DFT results

With hybrid DFT (HSE06), we obtain for MoTeO6 (Pc) a calculated smallest direct gap of 3.08 eV. Calculations on NaWO3 (Pm-3m) with DFT (PBEsol) yield a formation energy from the elements of -2.18 eV per atom. Calculations on In2AlP3 (I-4m2) with DFT (r2SCAN) yield a B0 of 75 GPa. Calculations on Ta10B10Sb (Cmmm) with r²SCAN+rVV10 yield a net magnetic moment μ of 0.00 Bohr magnetons per atom. Calculations on the (111) surface of InAsO4 (Cmcm) with DFT (r2SCAN) yield a surface energy γ of 0.89 J/m². With r²SCAN0, we obtain for Al7PtF24 (C2/m) (remark: the magnetic order is undecided) a net magnetic moment μ of 0.03 Bohr magnetons per atom. Calculations on NbBiK2O6 (R-3) with hybrid DFT (HSE06) yield a calculated smallest direct gap of 3.29 eV and a calculated band gap in the presence of spin-orbit coupling of 3.26 eV. With DFT (r2SCAN), we obtain for Ba3Ge4Se (Pnma) a V/N of 32.3 Å3/atom. Calculations on HgK2Se (Fm-3m) with r²SCAN+rVV10 yield a density of 4.91 g/cm^3 and a cohesive energy (E_coh) of 2.25 eV per atom. With G0W0 with spin-orbit coupling, we obtain for NbLiF6 (R-3) a calculated Eg of 9.75 eV. Calculations on Mo2IrAlY2O12 (P2_1) with DFT (r2SCAN) yield a B0 of 181 GPa. Calculations on Cd9Te7Se2 (P-4m2) with r²SCAN+rVV10 yield a B0 of 37 GPa. Calculations on ZrHf3Lu2C3N3 (Pmma) with DFT (r2SCAN) yield a B0 of 227 GPa. Calculations on Ca2Sn2SeS3 (I4/mmm) with r²SCAN+rVV10 yield a B0 of 60 GPa. With DFT (r2SCAN), we obtain for SnGa4S7 (Pc) a V/N of 23.5 Å3/atom. Experimentally, it has a volume of 22.91 Å³/atom (293 K, diffraction). With DFT (PBEsol), we obtain for the (10-10) surface of Sc3Ti2Ge3 (P63/mcm) a surface energy γ of 1.77 J/m².